First-principles data

- barium gallium oxide Ba₃₂Ga₁₂O [P1̄, #2]: r2SCAN+rVV10 shear modulus 8 GPa, Young modulus 21 GPa
- bismuth copper oxide BiCuO₂ [C2/m, #12]: DFT-r2SCAN ΔHf -0.87 eV/atom
- BaAl₄ intermetallic [Cmcm, #63]: DFT-r2SCAN root-mean-square Fermi speed ⟨v_F²⟩^(1/2) 5.39 10⁵ m/s, a-axis plasma energy ħω_p 3.29 eV, unscreened plasma frequency along b 1.90 eV, c-axis plasma frequency 1.92 eV
- barium yttrium oxide [Pnma, #62]: DFT-HSE06 theoretical lowest direct bandgap 4.84 eV, theoretical fundamental gap including spin–orbit effects 4.83 eV
- beryllium gallium oxide BeGa₂O₄ [Cc, #9]: DFT-HSE06 theoretical lowest direct bandgap 4.95 eV
- AgMg2GaSe4 [I-42m]: r2SCAN+rVV10 shear modulus 17 GPa, Young modulus 46 GPa
- Zr16O7N17 [P1]: DFT-r2SCAN average volume per atom 13.1 Å³ per atom
- BaILiMg₃Te₄ [P2₁3, #198]: r2SCAN+rVV10 theoretical lowest direct bandgap 3.00 eV
- potassium sodium indium iodide K₃Na₂In₄I₉ [I4/mmm, #139]: DD-r2SCANH with spin-orbit coupling theoretical electronic band gap 2.37 eV
- yttrium tungsten oxide Y₅W₂O₁₂ [C2/m, #12]: r2SCAN+U (remark: the magnetic order is undecided) maximum local magnetic moment 0.18 μ_B, saturation magnetization 0.05 T, FM stabilisation energy against the most favourable competing order 0.0 meV per magnetic atom
- Gd₈O₁₉Si₄ [P2₁, #4]: DFT-HSE06 theoretical fundamental gap including spin–orbit effects 4.05 eV
- manganese indium chloride Mn₃In₂Cl₈ [C2/m, #12]: r2SCAN+rVV10 ΔHf -1.45 eV/atom
- N₆O₂Si₉ [P2₁, #4]: DFT-HSE06 theoretical lowest direct bandgap 3.06 eV
- mercury molybdenum telluride HgMo₂Te₄ [R3̄m, #166], start: r²SCAN: GW (G0W0@r2SCAN) theoretical electronic band gap 0.98 eV
- Cs2TaNiAs2 [P-4m2]: r2SCAN+rVV10 magnetic moment per atom 0.11 μB/atom
- indium gallium tin phosphide In₁₃Ga₁₄Sn₂P₂₇ [R3, #146]: r2SCANh magnetic moment per atom 0.00 μB/atom
- zinc beryllium oxide ZnBeO₂ [I4̄2d, #122]: DFT-r2SCAN self-trapping energy EST of a hole 0.22 eV, ε_STH − ε_VBM 0.95 eV
- titanium vanadium nitride TiV₂N₃ [C2/m, #12]: DFT-r2SCAN theoretical density 5.77 g/cm3, energy relative to the most stable decomposition products 55 meV per atom, cohesive energy of the solid 6.23 eV/atom, electronic density of states at the Fermi level N(EF) 0.26 per eV per atom
- ZrW2O8 [P213]: DFT-r2SCAN bulk elastic modulus 100 GPa [measured: bulk modulus = 74.5 GPa (alpha, cubic, 300 K, resonant ultrasound)]
- KCa4Hg2TlC16 [P-3m1]: r2SCAN+rVV10 shear modulus 58 GPa, Young modulus 142 GPa
- yttrium lead antimonide Y₄PbSb₃ [I4/mmm, #139]: r2SCAN+rVV10 ΔHf -1.18 eV/atom
- Li5AlF8 [Pmc21]: DFT-r2SCAN average volume per atom 9.6 Å³ per atom
- 2H-tantalum disulfide, non-spin-polarized: r2SCAN+rVV10 theoretical density 6.88 g/cm3, cohesive energy of the solid 6.03 eV/atom, electronic density of states at the Fermi level N(EF) 0.782 per eV per atom [measured: TaS2 (hexagonal, P63/mmc): density = 6.86 g/cm³; TaS2 (phase not stated): cohesive energy = 5.87 eV per atom]
- Zr₂Pd₉Hg intermetallic [P4/mmm, #123]: DFT-r2SCAN ΔHf -0.66 eV/atom
- Ba2HfTiO6 [Fm-3m]: an optimally tuned hybrid with spin-orbit coupling theoretical electronic band gap 4.38 eV [measured: BaHf0.5Ti0.5O3 (alloy, amorphous): optical gap = 4.6 eV (film, direct allowed transition fit, spectroscopic ellipsometry)]
- BaSc2Se4 [Pnma]: DFT-r2SCAN theoretical lowest direct bandgap 1.32 eV
- La4Ac2CuW2O13Cl5 [P-1]: r2SCAN+rVV10 ΔHf -3.13 eV/atom
- LuMoO3 [Pnma]: DFT-HSE06 theoretical lowest direct bandgap 2.81 eV, theoretical fundamental gap including spin–orbit effects 2.79 eV
- NaCo3O6 [Cmcm]: DFT-r2SCAN (remark: the magnetic order is undecided) magnetic moment per atom 0.00 μB/atom
- ordered In₀.₅Ga₀.₅P [P4̄2c, #112]: DD-RSH-CAM with spin-orbit coupling theoretical electronic band gap 1.90 eV [measured: In0.5Ga0.5P (alloy, F-43m): band gap = 1.9 eV (298 K, direct, random alloy (disordered Ga/In))]
- Ba3Cu(PF6)8 [Amm2]: HSE06+D3 theoretical electronic band gap 3.88 eV
- potassium iridium boride KIr₂B₂ [I4/mmm, #139]: DFT-r2SCAN shear modulus 44 GPa, Young modulus 110 GPa